First-principles data

Q: What does hybrid DFT (HSE06) give for Ni4LaCaGe4 (P4/mmm, tetragonal)?
A: The density of states N(E) averaged over approximately E_F ± 0.2 eV is 0.463 states/eV per atom.

Q: What does DFT (r2SCAN) give for Zn3Cd2Se3Te2 (Cm, monoclinic) (same cell size and shape as Mg2Zn3Se3Te2)?
A: The reciprocal of the direction-averaged inverse hole effective mass is 0.269 m0.

Q: What does optB86b-vdW give for copper germanium telluride (Imm2, orthorhombic) (2 GPa)?
A: The density of states N(E) averaged over approximately E_F ± 0.2 eV is 0.166 states/eV per atom.

Q: What does DFT (PBEsol) give for Pt6TaMg (P4/mmm, tetragonal) (remark: without LO-TO splitting)?
A: The highest optical phonon frequency at Γ is 285 cm-1.

Task: estimate the DFT (r2SCAN) result for MnNi2 (P21/m) (+3% uniaxial strain along [100], other dimensions held) (remark: doubtful: the cells may be in different spin or electronic states, so their differences needn't come from the stated change).
Answer: density of states N(E) averaged over approximately E_F ± 0.4 eV 1.022 states/eV per atom, degree of spin polarisation around E_F -17.12 % and largest atomic spin magnetic moment 3.730 μB

Q: What does mBEEF give for NiFeF6 (R-3, rhombohedral)?
A: The magnetic moment is 0.75 μB/atom.

Q: What does DFT (PBEsol) give for CuAg2FrS2 (C2/m, monoclinic)?
A: The formation enthalpy is -0.44 eV atom⁻¹.

Q: What does PET-OMat-S (machine-learned potential) give for Sn2PtCo2Pd (P3m1, trigonal)?
A: The bulk modulus K is 137 GPa.

Q: What does PET-MAD-S 1.6 (machine-learned potential) give for SnMgPb2Se2S2 (Pm, monoclinic)?
A: The lowest Γ-point phonon frequency excluding acoustic modes (imaginary reported as negative) is 25.09 cm-1.

Q: What does PET-OMat-S+D3(BJ) (machine-learned potential) give for C4H6O2 (P21/c) (at 6 GPa)?
A: The atomic volume is 6.8 A^3/atom.
Experimentally, C4H6O2 (P21/c) at ambient pressure has a volume of 8.96 Å³/atom (180 K, diffraction).

Task: estimate the hybrid DFT (HSE06) result for zirconia (I41/amd, tetragonal) (same cell size and shape as PbO2).
Answer: theoretical VBM–CBM gap 5.07 eV
Experiment gives ZrO2 (phase not stated) a band gap of 5.8 eV (gate oxide).

Q: What does DFT (PBEsol) give for GeSi8C (R3m, rhombohedral)?
A: The formation enthalpy is 0.20 eV atom⁻¹.